Computed values

1. MgNi4O8 (R-3m): r2SCAN+U modulus of rigidity 76 GPa, E-modulus 191 GPa
2. Sr2LuOsO6 (P21/c): hybrid DFT (HSE06) formation energy from the elements -2.57 eV atom⁻¹
3. monoclinic ZrO2: G₀W₀@r2SCAN (with r2SCAN's spin-orbit coupling added) minimum vertical band gap from one-shot GW with spin-orbit coupling 5.62 eV, calculated energy difference between the lowest direct and fundamental quasiparticle gaps (G₀W₀ including spin–orbit coupling) 0.05 eV
4. ZrBe2 (P6/mmm): DFT (r2SCAN) calculated band gap 0.00 eV
5. MgNiSnO4 (P4122): DFT (r2SCAN) formation energy from the elements -1.98 eV atom⁻¹
6. Cu2BeSnS4 (I-42m): hybrid DFT (HSE06) calculated minimum direct band gap 1.16 eV
7. Ta6Mo5Fe (Immm): PBEsol+DMFT at 600 K with a fixed double counting, paramagnetic band gap of the paramagnetic state from DMFT 0.0 eV, correlation-induced mass enhancement calculated with DMFT 1.12, Sommerfeld coefficient γ per formula unit from DMFT 19.0 mJ/(mol K²), DMFT instantaneous local magnetic moment 1.808 μ_B, local magnetic moment at long times in dynamical mean-field theory 0.23 μ_B
8. CuNbO3F (P-1): hybrid DFT (HSE06) calculated minimum direct band gap 4.20 eV
9. KClO4 (Pnma): DFT (r2SCAN) modulus of rigidity 10 GPa, E-modulus 25 GPa
10. orthorhombic LaFeO3 (001): r2SCAN+U surface formation energy 1.26 J/m2
11. Na3FeO3 (P21/c): DFT (r2SCAN) mean atomic volume 13.4 Å3/atom [experimental value: volume 13.73 Å³/atom (diffraction)]
12. orthorhombic perovskite CaHfS3: hybrid DFT (HSE06) calculated band gap 2.34 eV
13. LiMoS2 (P-1): r2SCAN+rVV10 ρ_calc 4.55 g/cm^3, energy relative to competing phases 3 meV/atom, cohesive energy 4.60 eV atom⁻¹
14. K2Ga3 (I4/mmm): DFT (r2SCAN) magnetization M 0.00 μ_B/atom
15. LiNbO2 (P63/mmc), (0001) surface: DFT (r2SCAN) IP 1.30 eV
16. Zr2Rh5Ga (112) (P4/mmm): DFT (r2SCAN) surface formation energy 2.10 J/m2
17. Sr3Si2As4 (C2/c): hybrid DFT (HSE06) calculated band gap 1.49 eV
18. SnV6O12 (R-3): r2SCAN+U (remark: not an altermagnet) current spin polarization P (maximized over direction) 0.00 %, largest altermagnetic band splitting 0.00 eV, mean altermagnetic spin-splitting energy ⟨ΔE⟩ 0.000 eV
19. Mn5FeCo6 (Cmmm): DFT (r2SCAN) calculated band gap 0.00 eV
20. ZrIrSi (Pnma), (201) surface: DFT (r2SCAN) WF 4.02 eV
21. Hf6NiGa2 (10-10) (P-62m), spin-unpolarized: DFT (r2SCAN) surface formation energy 2.05 J/m2
22. LiPt7 (110) (Fm-3m): DFT (r2SCAN) WF 5.04 eV
23. TiV2 (I4/mmm): DFT (r2SCAN) formation energy from the elements -0.02 eV atom⁻¹
24. TiZn2Sn (221) (P4/mmm): DFT (r2SCAN) surface formation energy 1.09 J/m2